Computed values

According to PET-OMAD-S+D3(BJ) (machine-learned potential), GaNaTe2 in No. 140 has a volume of 25 Å^3/atom.
According to GGA-PBE, rutile VO2 in P42/mnm (+1.2% biaxial strain in the (001) plane) has a volume of 10 Å^3/atom. When unstrained VO2 (P42/mnm) is measured, the volume is 9.77 Å³/atom (diffraction).